Experimentally, WSSe (alloy, P63/mmc) has an optical gap of 1.77 eV (1 layer, micro-photoluminescence peak). With LDA, we obtain for a 2D sheet of WSSe in P-3m1 (3 monolayers) a calculated smallest direct gap of 1.655 eV.

Calculations on a neutral lattice vacancy (VBe) in Be in P6_3/mmc (72-atom host supercell) with PBE+rVV10L yield a density of states within about 0.4 eV of the Fermi level of 0.092 states/eV per atom.

With PET-MAD-S 1.6 (machine-learned potential), we obtain for the (110) surface of HfTi2N3 in I4/mmm (8.7 Å film) a surface energy of 1.4 J/m2.

With RPBE+D3, we obtain for the (010) surface of SnSiO4 in P21/c (9.1 Å film) a calculated smallest direct gap of 1.956 eV.

With PBEsol, we obtain for Sn at the Sb position (SnSb) (next to 2 Ga and 2 In) in InGa3Sb4 in Amm2 (x_Sn = 25%) a calculated gap between filled and empty levels of 0.000 eV.

With MACE-MPA-0 (machine-learned potential), we obtain for Ba2TiRuO6 in P4/mmm a bulk modulus of 162 GPa.

Calculations on WMo3N2(100) in Imm2 (8.4 Å thick) with PBEsol (remark: doubtful) yield a density of states within about 0.2 eV of the Fermi level of 0.614 states/eV per atom.

Calculations on CdHg3Sb4S8Cl4 in Pm with PET-OMat-S+D3(BJ) (machine-learned potential) yield a highest zone-centre vibration of the computed cell of 339.2 cm⁻¹ and an energy of mixing from CdSbS2Cl and HgSbS2Cl in the Pnma structure of 1.730 meV/atom.

With PET-OMat-S (machine-learned potential), we obtain for Ru5Si3(100) in Pbam (7.8 Å thick) a surface energy of 2.4 J/m2.

Calculations on MnP-type ZrTe(001) (14.0 Å thick) with PBEsol yield a density of states within about 0.2 eV of the Fermi level of 0.831 states/eV per atom.

Calculations on a neutral H interstitial in AlB2-type TiB2 in P6/mmm (24-atom cell, Ti-rich) with PBE yield a defect formation energy of 1.5 eV.

Calculations on corundum-type Ti2O3(0001) (4.6 Å thick) with PBE yield a density of states within about 0.2 eV of the Fermi level of 0.628 states/eV per atom.

With HSEsol, we obtain for Li4PbSe2I2 in P4/mmm a calculated widest gap near the Fermi level of 1.558 eV and a calculated gap between filled and empty levels of 1.558 eV.

With LDA, we obtain for Pd6ZnHg in P-6m2 a calculated band gap of 0.0 eV.

With EAM (force field), we obtain for NiCu(100) in C2/m (6.2 Å thick) a surface energy of 1.9 J/m2.

Calculations on NiAs-type CrTe(11-20) (4.0 Å thick) with LDA yield a net moment of 1.6 μB/atom.

With HSE06, we obtain for the (11-20) surface of Pb4SnTe5 in R-3m (9.1 Å film) an electron affinity of 3.7 eV.

Calculations on Pt4GeSi in C2/m with PET-OMAD-S (machine-learned potential) yield a volume of 16 Å³/atom.

With PBE, we obtain for Ag2AlGaTe4 in I-4 a calculated band gap of 0.6 eV.

With r2SCAN, we obtain for a neutral Ge vacancy (VGe) (site 2 of 2) in Si4CGe3 in Amm2 (32-atom cell, μi = μi(pure element)) (remark: doubtful: it includes the strain energy of another functional's geometry) a defect formation energy of 1.1 eV.

Calculations on a neutral Sb vacancy (VSb) (site 1 of 2) in Ga3AsSb2 in P3m1 (24-atom cell, μi = μi(pure element)) with PBEsol yield a defect formation energy of 2.6 eV.

With PBEsol, we obtain for TaTe4(110) in P4/mcc (13.8 Å thick) a mean distance to the nearest neighbour of 2.828 Å, a distance between the film's outermost nuclei of 13.18 Å and a shortest distance between two atoms of 2.758 Å.

With PET-OMat-S (machine-learned potential), we obtain for a neutral Si antisite on the S site (SiS) (next to 2 Si) in SnSiS4 in P-4m2 (24-atom cell, μi = μi(pure element)) (remark: doubtful: it includes the strain energy of another functional's geometry) a defect formation energy of 2.7 eV.

With PBE, we obtain for HfZr7C6N2 in C2/m (remark: doubtful: it includes the strain energy of another functional's geometry) an energy of mixing from HfZr7N8 and HfZr7C8 in the C2/m structure of -43.89 meV/atom.

With PBEsol, we obtain for a neutral Li interstitial in CuAlTe2 in R3m (28-atom cell) a density of states within about 0.4 eV of the Fermi level of 0.160 states/eV per atom.

Calculations on InAlO3 in C2/m with LDA yield an energy of formation of -2.5 eV/atom.

Calculations on ScTaO4 in Pc with LDA yield a bulk modulus of 195 GPa.

Calculations on Ga2Al2P3Cl3(100) in C2 (5.1 Å thick) with PBEsol yield an electron affinity of 4.1 eV.

With r2SCAN+D4, we obtain for a 2D sheet of H4MgCdO4 in C2/m (2 monolayers) a calculated smallest direct gap of 3.183 eV.

With r2SCAN+D4, we obtain for In2Ga3AlAs6 in Cm (remark: doubtful: it includes the strain energy of another functional's geometry) an energy of formation of -0.4 eV/atom.

Calculations on Hg2P3Cl in C2/c with PBEsol yield a volume of 22 Å³/atom.

Calculations on a neutral Si vacancy (site 1 of 2) in YSi2TaO8 in I-4m2 (36-atom cell) with PBE yield a mean outward shift of the defect site's first shell of neighbours of -0.244 Å and a largest shift of a host atom of 0.518 Å.